First-principles data

Calculations on chalcopyrite CuInTe2 (biaxially strained by -2% in the (001) plane) with GGA-PBEsol yield a mean atomic volume of 29.1 A^3/atom. Measurements on unstrained CuInTe2 (I-42d) find a volume of 29.33 Å³/atom (diffraction).